compound	symmetry	method	remark	result	experiment
Ba3Rh(CN)3	P63/m	r2SCAN	-	number of electrons in occupied 5p states per Ba atom 5.9; centre of gravity of the occupied Ba 5p states with respect to the top of the valence band -14.04 eV; number of electrons in occupied 4d states per Rh atom 8.1; centre of gravity of the occupied Rh 4d states with respect to the top of the valence band -3.31 eV; number of electrons in occupied 2p states per C atom 2.7; centre of gravity of the occupied C 2p states with respect to the top of the valence band -5.85 eV	-
Nb₂Fe₃Si	P6₃/mmc	HSE06	-	theoretical electronic band gap 0.0 eV	-
V₂RhPd₈	C2/m	r2SCAN	-	maximum ρλ over the transport axes 19.9 ×10⁻¹⁶ Ω m²; transport spin polarisation -16 %	-
zinc arsenide (Zn₃As₂)	P4₂/nmc	r2SCAN	-	mean atomic volume 20 A^3/atom	volume 20.33 Å³/atom (diffraction)
CrCo₃Ni₁₂	P4/mmm	r2SCAN	-	net magnetic moment μ 1.1 μB/atom	-
Mg₃Zr₁₃	Amm2	r2SCAN	metallic, and in good metals electrons carry most of the heat	bulk modulus divided by modulus of rigidity 2.28; longitudinal sound velocity 4.75 km s⁻¹; transverse speed of sound 2.50 km s⁻¹; mean sound speed 2.80 km s⁻¹; Debye characteristic temperature 292 K; minimal lattice thermal conductivity (k_min) 0.67 W/(m·K)	-
Cs₃NiH₅	P4/mbm	r2SCAN	-	in-plane electron effective mass m*ab 0.99 mₑ; c-axis electron effective mass 0.70 mₑ	-
Au₂ZrGe	P4/mmm	r2SCAN	-	number of electrons in occupied 5d states per Au atom 9.6; occupied Au 5d band center relative to the Fermi level -4.74 eV; number of electrons in occupied 4d states per Zr atom 3.2; occupied Zr 4d band center relative to the Fermi level -2.56 eV; number of electrons in occupied 4s states per Ge atom 1.5; occupied Ge 4s band center relative to the Fermi level -8.51 eV	-